Computed values

| formula | symmetry | system | functional | remark | result | measured |
|---|---|---|---|---|---|---|
| BiSc<sub>2</sub>InN<sub>4</sub> | No. 123 | +2% equibiaxial strain in (001), other strain components zero | GGA-PBEsol | - | mean density of states in a window of roughly ±0.2 eV centred on E<sub>F</sub> 0.132 states/eV per atom; strain energy 11.81 meV atom⁻¹; direction-averaged in-plane stress σ<sub>ip</sub> (positive for tension) 7.389 GPa | - |
| ordered Zr<sub>0.4</sub>Ti<sub>0.6</sub>N | No. 12 | 4.5 GPa | rVV10 | - | mean density of states in a window of roughly ±0.2 eV centred on E<sub>F</sub> 0.415 states/eV per atom | - |
| Ag<sub>2</sub>CuSn | No. 6 | - | GGA-PBE | - | mean density of states in a window of roughly ±0.2 eV centred on E<sub>F</sub> 0.272 states/eV per atom | - |
| FeTe | No. 225 | - | SCAN | not the ground state | mean density of states in a window of roughly ±0.2 eV centred on E<sub>F</sub> 2.075 states/eV per atom; average Fermi velocity 2.096 10⁵ m/s; degree of spin polarisation around E<sub>F</sub> -79.46 %; maximum local spin moment 3.061 μB | FeTe (P4/nmm): ordered moment 2 μB (for Fe, approximate, slightly off-stoichiometric) |
| GaSe | No. 225 | - | GGA-PBE | - | mean density of states in a window of roughly ±0.2 eV centred on E<sub>F</sub> 0.434 states/eV per atom | - |
| ordered Zr<sub>0.25</sub>Ti<sub>0.75</sub>Si | No. 47 | - | GGA-PBE | - | mean density of states in a window of roughly ±0.2 eV centred on E<sub>F</sub> 0.551 states/eV per atom | - |
| AgRu<sub>3</sub>Si<sub>2</sub> | No. 191 | - | GGA-PBE | doubtful | mean density of states in a window of roughly ±0.2 eV centred on E<sub>F</sub> 0.951 states/eV per atom | - |
| ScBiFe2O6 | R3 | no spin | r2SCAN+rVV10 | - | mean density of states in a window of roughly ±0.2 eV centred on E<sub>F</sub> 0.767 states/eV per atom | - |
| SrRuO<sub>3</sub> | No. 140 | biaxially strained by +1.5% in the (110) plane | AM05 | - | mean density of states in a window of roughly ±0.2 eV centred on E<sub>F</sub> 0.580 states/eV per atom; degree of spin polarisation around E<sub>F</sub> -15.28 %; maximum local spin moment 1.067 μB | SrRuO3 (Pnma): ordered moment 1.4 μB (for Ru, at a low temperature, by neutron diffraction, on a powder) |
| Ni2PtCuAl2 | P-4m2 | - | TPSS | - | mean density of states in a window of roughly ±0.2 eV centred on E<sub>F</sub> 0.608 states/eV per atom | - |
| RuNi | R-3m | - | WC | - | mean density of states in a window of roughly ±0.2 eV centred on E<sub>F</sub> 1.380 states/eV per atom; average Fermi velocity 3.564 10⁵ m/s | - |
| Fe<sub>2</sub>Ni | No. 164 | biaxially strained by +2% in the (0001) plane | LDA | - | mean density of states in a window of roughly ±0.2 eV centred on E<sub>F</sub> 1.098 states/eV per atom; average Fermi velocity 2.726 10⁵ m/s; degree of spin polarisation around E<sub>F</sub> -67.98 %; maximum local spin moment 2.565 μB | - |
| MgTiSc<sub>2</sub> | No. 25 | 8 GPa | rSCAN | - | mean density of states in a window of roughly ±0.2 eV centred on E<sub>F</sub> 1.316 states/eV per atom | - |
| Ag | - | - | GGA-PBE | - | mean density of states in a window of roughly ±0.2 eV centred on E<sub>F</sub> 0.275 states/eV per atom; average Fermi velocity 13.93 10⁵ m/s | - |
| TiNb<sub>2</sub>TaC<sub>4</sub> | No. 10 | biaxially strained by +0.8% in the (010) plane | optB86b-vdW | - | mean density of states in a window of roughly ±0.2 eV centred on E<sub>F</sub> 0.354 states/eV per atom | - |
| half-Heusler NiMnSb | - | - | GGA-PBEsol | - | mean density of states in a window of roughly ±0.2 eV centred on E<sub>F</sub> 0.240 states/eV per atom; average Fermi velocity 8.179 10⁵ m/s; degree of spin polarisation around E<sub>F</sub> 93.31 %; modulus of rigidity (Hill average) 55.60 GPa; VRH-averaged elastic modulus E 145.6 GPa; second-order elastic constant C<sub>11</sub> 193.6 GPa | - |
| TbIn₂Ga | Fm3̄m, No. 225 | using the TbAg₂Ga cell parameters | GGA-PBEsol | - | mean density of states in a window of roughly ±0.2 eV centred on E<sub>F</sub> 1.796 states/eV per atom; average Fermi velocity 2.288 10⁵ m/s; degree of spin polarisation around E<sub>F</sub> -71.55 %; maximum local spin moment 5.602 μB | - |
| Ru | - | - | AM05 | - | mean density of states in a window of roughly ±0.2 eV centred on E<sub>F</sub> 0.824 states/eV per atom | - |
| ZrSi | No. 194 | - | GGA-PBE | doubtful | mean density of states in a window of roughly ±0.2 eV centred on E<sub>F</sub> 0.198 states/eV per atom | - |
| BaZrTe<sub>6</sub> | No. 38 | biaxially strained by +0.75% in the (001) plane | rev-vdW-DF2 | doubtful | mean density of states in a window of roughly ±0.2 eV centred on E<sub>F</sub> 0.369 states/eV per atom | - |
| A15 Ta3Ge | Pm-3n | - | optB88-vdW | - | mean density of states in a window of roughly ±0.2 eV centred on E<sub>F</sub> 1.119 states/eV per atom | - |
| CuGaO<sub>2</sub> | No. 36 | biaxially strained by -0.75% in the (001) plane | GGA-PBE | - | mean density of states in a window of roughly ±0.2 eV centred on E<sub>F</sub> 0.383 states/eV per atom | - |
| SrRu<sub>2</sub>As<sub>2</sub> | No. 139 | -2% uniaxial deformation along [100] | WC | - | mean density of states in a window of roughly ±0.2 eV centred on E<sub>F</sub> 0.366 states/eV per atom | - |
| SnHgS<sub>2</sub> | No. 99 | - | r²SCAN | - | mean density of states in a window of roughly ±0.2 eV centred on E<sub>F</sub> 0.169 states/eV per atom; average Fermi velocity 8.875 10⁵ m/s | - |